Calculated properties

DFT (PBEsol) run on cubic Sr2TiSnO6 (Fm-3m), under biaxial strain of -1% in the (001) plane finished: calculated band gap = 3.18 eV
DFT (PBEsol) run on filled skutterudite LaRu4As12 finished: ρ = 7.802 g/cm3, average nearest-neighbor distance = 2.484 Å, length of lattice vector a = 8.499 Å, mean bond length between the As site and its 4 nearest neighbours = 2.500 Å [lab value: a = 8.508 Å]
MACE-MPA-0 (machine-learned potential) run on monoclinic stannic oxide (P21) (remark: doubtful: it relaxed to a cell whose proportions differ from the given one's by over 8%) finished: E_form = -1.46 eV/atom [lab value: SnO2 (tetragonal, P42/mnm): formation enthalpy = -577.63 kJ/mol (298 K)]
CHGNet 0.3.0 (machine-learned potential) run on monoclinic NbWTi2O8 (Cm), under biaxial strain of +0.5% in the (001) plane finished: volume = 13.6 Å^3/atom
DFT (PBEsol) run on trigonal Nb3CS2 (P-3m1), at 9 GPa finished: relative volume change = -4.132 %
r2SCAN+D3(BJ)-ATM run on TiVO4 (Imm2) (remark: doubtful: it includes the strain energy of another functional's geometry) finished: structural energy difference relative to the I-4m2 form = -14.52 meV atom⁻¹
DFT (PBEsol) run on monoclinic Na4RuIrO6 (C2) finished: maximum atom-resolved spin moment = 1.507 Bohr magnetons
DFT (PBEsol) run on rutile VO2 (P42/mnm), -1% uniaxial strain along [001] finished: average DOS within approximately ±0.2 eV of the Fermi level = 0.505 states/eV per atom, DOS spin polarization near E_F = 79.08 %, maximum atom-resolved spin moment = 0.983 Bohr magnetons, strain energy = 1.122 meV atom⁻¹, uniaxial stress σ (positive in tension) = -3.484 GPa
DFT (PBEsol) run on Zr2SSe3, sheet finished: ionization potential (IP) = 6.42 eV
DFT-LDA run on orthorhombic GeSi2O6 (C222) finished: length of lattice vector a = 5.111 Å, b-axis length = 8.985 Å, lattice parameter c = 5.646 Å, ρ = 2.880 g/cm3, average nearest-neighbor distance = 1.621 Å
LDA (VWN) run on monoclinic NiAl5 (C2/m) finished: average DOS within approximately ±0.2 eV of the Fermi level = 0.384 states/eV per atom
WC run on orthorhombic Nb3HfO8 (C222) finished: volume = 12.2 Å^3/atom